[r²SCAN] tetragonal ordered In₀.₂Ga₀.₄Al₀.₄As (I4̄m2): a = 4.070 Å, lattice parameter c = 28.84 Å, ρ_calc = 4.748 g/cm3, mean NN distance = 2.478 Å
[HSE] hexagonal ordered Ba₀.₅Ca₀.₅As (P6̄m2), uniaxially strained by +1% along [11̄00]: a = 4.811 Å, lattice parameter c = 6.359 Å, ρ_calc = 4.292 g/cm3, mean NN distance = 2.863 Å, minimum first-shell distance around As = 2.526 Å, maximum first-shell bond length around arsenic = 2.526 Å
[r²SCAN] cubic Li₂AgAl (F4̄3m): a = 6.273 Å, ρ_calc = 4.002 g/cm3, mean NN distance = 2.716 Å; vs experimental value: a = 6.35 Å
[r²SCAN] orthorhombic CsCuSe (Cmcm): a = 5.537 Å, length of lattice vector b = 15.48 Å, lattice parameter c = 5.146 Å, ρ_calc = 4.148 g/cm3, mean NN distance = 2.731 Å, minimum first-shell distance around Se = 2.268 Å
[r²SCAN] rhombohedral PdRuF₆ (R3̄): a = 5.030 Å, lattice parameter c = 14.19 Å, ρ_calc = 5.152 g/cm3, mean NN distance = 1.954 Å, minimum first-shell distance around Pd = 2.157 Å, maximum first-shell bond length around palladium = 2.157 Å
[HSE06+D3] alpha-CO (P2₁3), at 1.5 gigapascals: a = 5.216 Å, ρ_calc = 1.311 g/cm3, mean NN distance = 1.130 Å, minimum first-shell distance around O = 1.130 Å, maximum first-shell bond length around oxygen = 1.130 Å; vs experimental value: CO (P213) at ambient pressure: a = 5.64 Å (X-ray diffraction); CO (solid, P213) at ambient pressure: density 1.05 g/cm³ (corrected to 0 K)
[HSE] rhombohedral FrPbF₃ (R3c): a = 6.985 Å, lattice parameter c = 16.58 Å, ρ_calc = 6.928 g/cm3, mean NN distance = 2.506 Å, average distance from Pb to its 6 nearest neighbors = 2.467 Å
[HSE] rhombohedral BaBiO₃: a = 6.175 Å, lattice parameter c = 14.93 Å, ρ_calc = 7.969 g/cm3, mean NN distance = 2.249 Å; vs experimental value: a = 6.179, c = 15.039 Å (diffraction); BaBiO3 (orthorhombic): density 7.88 g/cm³